Q: What does DFT-HSE06 give for the (001) surface of LaIr4Ge6 (I-42m, No. 121) (13.4 Å slab)?
A: The calculated band gap E_g is 0.00 eV.

Task: estimate the DFT-HSE06 result for the (001) surface of MgZnGa (C2/m, No. 12) (14.8 Å slab).
Answer: calculated band gap E_g 0.00 eV

Task: estimate the HSE12s result for the (100) surface of Pd4Au3Sn (I4/mmm, No. 139) (10.4 Å slab).
Answer: calculated band gap E_g 0.00 eV

Q: What does GAM give for ScIn2S4 (C2/m)?
A: The calculated band gap E_g is 0.00 eV.

Q: What does DFT-HSE06 give for the (001) surface of IrPtGe2 (P21/m) (6.2 Å film)?
A: The calculated band gap E_g is 0.00 eV.

Q: What does DFT-HSE06 give for the (100) surface of LiSr2RuO6 (I4/m, No. 87) (5.4 Å slab)?
A: The calculated band gap E_g is 2.40 eV.

Task: estimate the DFT-HSE06 result for the (100) surface of HfCoSi (P4/nmm, No. 129) (5.5 Å slab).
Answer: calculated band gap E_g 0.00 eV

Q: What does DFT-PBEsol give for the (100) surface of Pd3Cu7 (C2/m, No. 12) (19.3 Å slab)?
A: The calculated band gap E_g is 0.00 eV.

Q: What does DFT-HSE06 give for Cu2Sb3 (R-3c)?
A: The calculated band gap E_g is 0.00 eV.

Task: estimate the BLYP result for V2PdAg (C2/m, No. 12).
Answer: calculated band gap E_g 0.00 eV

Q: What does HSE12s give for the (100) surface of Y2HfGa2 (P4/mbm) (10.9 Å film)?
A: The calculated band gap E_g is 0.00 eV.

Q: What does DFT-PBEsol give for the (001) surface of YWN2 (Pnma, No. 62) (15.6 Å slab)?
A: The calculated band gap E_g is 0.00 eV.

Task: estimate the DFT-HSE06 result for the (100) surface of ordered In0.5Al0.5Sb (P-4m2, No. 115) (20.2 Å slab).
Answer: calculated band gap E_g 1.16 eV

Q: What does HSEsol give for LiPrGe (P-62m, No. 189)?
A: The calculated band gap E_g is 0.25 eV.

Task: estimate the DFT-HSE06 result for ordered ZnS0.2Se0.8 (I-4, No. 82).
Answer: calculated band gap E_g 2.66 eV
Experiment gives ZnS0.2Se0.8 (P63mc) a band gap of 2.84 eV (nanostructure, UV-vis absorption edge).

Task: estimate the HISS result for the (001) surface of CrNi2 (I4/mmm) (10.7 Å film).
Answer: calculated band gap E_g 0.00 eV

Q: What does HSE03 give for CaPdIn2 (Cmcm, No. 63)?
A: The calculated band gap E_g is 0.00 eV.

Task: estimate the DFT-PBEsol result for CoNiInSb (P21, No. 4).
Answer: calculated band gap E_g 0.00 eV

Task: estimate the DFT-PBEsol result for Ag3Sb (Pmmn, No. 59).
Answer: calculated band gap E_g 0.00 eV
Experimentally, Ag3Sb (phase not stated) has a band gap of 0 eV (metallic, no gap).

Task: estimate the HISS result for the (110) surface of Fr2NbBr6 (Fm-3m, No. 225) (15.2 Å slab).
Answer: calculated band gap E_g 0.00 eV

Q: What does DFT-HSE06 give for CaRhP (I41md, No. 109)?
A: The calculated band gap E_g is 0.00 eV.

Q: What does HISS give for the (11-20) surface of CsScMnBr6 (P312) (6.8 Å film)?
A: The calculated band gap E_g is 5.07 eV.

Q: What does DFT-r2SCAN give for the (110) surface of Y4CuIn (P21/m, No. 11) (8.3 Å slab)?
A: The calculated band gap E_g is 0.00 eV.

Task: estimate the DFT-r2SCAN result for the (010) surface of Ti5Ge (Cmmm) (6.4 Å film).
Answer: calculated band gap E_g 0.00 eV